First-principles data

With HSE06, we obtain for Al1 As6 Be2 Ga1 Si2 (P1) a volume of 20 Å³/atom.
With PET-MAD-S 1.6 (machine-learned potential), we obtain for Cd4 S1 Se2 Te1 (R3m) a volume of 23 Å³/atom.
With HSE06, we obtain for Al1 Ga6 Mg1 (P4/mmm) (at 7.5 GPa) a volume of 16 Å³/atom.
With r²SCAN+SOC, we obtain for Ge4 Sc2 Y1 (Immm) (remark: doubtful: it includes the strain energy of another functional's geometry) an enthalpy of formation of -0.8 eV/atom.
With PBEsol, we obtain for Al1 In2 Mn5 (I4/mmm) a volume of 14 Å³/atom.
Calculations on Co2 Ni3 Pt2 (R-3m) (-3.6% uniaxial strain along [1-100], other dimensions held) with PET-OMat-S (machine-learned potential) yield a strain-induced change in total energy of 20.93 meV atom⁻¹ and a tension-positive uniaxial stress of -15.62 GPa.
Calculations on AgAlGeO4 (I-4) (+2.4% biaxial strain in the (001) plane) with HSE06 yield a calculated energy band gap of 2.5 eV.
Calculations on Cd1 Ir2 Sc1 (Fm-3m) with PBEsol yield an incompressibility of 189 GPa.
With PET-OMat-S (machine-learned potential), we obtain for Ba1 F2 (P4/nmm) (-0.5% uniaxial strain along [110]) a volume of 19 Å³/atom. In experiments on unstrained Ba1 F2 (Fm-3m), the volume is 19.86 Å³/atom (diffraction).
With PBEsol, we obtain for Al1 Ru9 (P-6m2) (-1.5% biaxial strain in the (11-20) plane) a volume of 13 Å³/atom.
Calculations on Ag2 Ca1 Ge1 (Fm-3m) with OFR2 yield a volume of 19 Å³/atom.
With r2SCAN, we obtain for Ag3 Cu3 La2 Sr1 (P-62m) (+1.6% uniaxial strain along [11-20]) an average Poisson strain of -0.673 %.
Calculations on Pd3 Sc2 Y1 (P4/mmm) (-0.8% biaxial strain in the (001) plane) with r2SCAN yield a relative change in the (001) interplanar spacing of 0.702 %.
Calculations on C5 Nb4 (I4/m) with r2SCAN yield a calculated energy band gap of 0.0 eV.
With PBEsol, we obtain for LaRu2FeO6 (R3) (+1.2% biaxial strain in the (0001) plane) a net spin moment of 0.3 μB per atom.
Calculations on Ge1 Ni2 Pd2 Ta1 (P4mm) with PBEsol yield an enthalpy of formation of -0.2 eV/atom.